DFT results

Formula; Space group; Case; Functional; Remark; Result; experiment
LiSr2TeF3; P4/nmm, no. 129; -; r²SCAN; -; bulk modulus 53 GPa; -
Zr15Ag2Hg2Sb(01-12); R-3c, no. 167; -; r²SCAN+rVV10; -; work function 3.67 eV; -
LaThNiCuSi2; P3m1, no. 156; -; r²SCAN; -; "density 7.43 g/cm³; energy above competing phases 20 meV/atom; cohesive energy 5.36 eV/atom; states at Fermi level 0.51 per eV per atom"; -
KNa3Ba4B24Se4; C2, no. 5; -; r²SCAN; -; "shear modulus 45 GPa; Young's modulus 111 GPa"; -
Cd3(BO3)2; P-1; F on O's site; a hydrogen-like model (on r²SCAN's band mass); a hydrogen-like estimate; "defect's deepest level by HSE06, from the nearer band edge 0.06 eV; dopant donor level below the conduction-band bottom, by HSE06 0.06 eV"; -
Zr3Au2C2; R-3m, no. 166; -; r²SCAN; -; "shear modulus 90 GPa; Young's modulus 227 GPa"; -
SiSe2 (silicon diselenide); P2_1/c, no. 14; -; HSE06+D3; -; volume 25.5 Å³/atom; SiSe2 (Ibam): volume 28.25 Å³/atom (diffraction)
CsPaO3; Pm-3m, no. 221; -; r²SCAN, at 300 K with vibrations; -; volume at 300 K with vibrations by r2SCAN 17.56 Å³ per atom; -
Na4Rh2As4F; P4/mnc, no. 128; -; r²SCAN+rVV10; -; bulk modulus 67 GPa; -
NbO(AsO4); P4/n; -; r²SCAN+D4; -; calculated band gap 3.62 eV; -
MnTiN2; P-3m1, no. 164; -; r²SCAN; -; "shear modulus 109 GPa; Young's modulus 281 GPa"; -
Be4ZrN4; I422; -; r²SCAN; -; volume 9.0 Å³/atom; -